DFT results

In the lab, La2MoO6 (I-42m) at ambient pressure shows a volume of 14.85 Å³/atom (diffraction). According to PBEsol, La$_2$MoO$_6$ (space group I-42m, no. 121) (at 6 GPa) has a cell volume per atom of 15.4 Å3/atom.
As measured, AuTl (phase not stated) has a band gap of 0 eV (a metal, no gap). At the HSE06 level, AuTl (space group Pnma, no. 62) shows a computed energy band gap of 0.00 eV.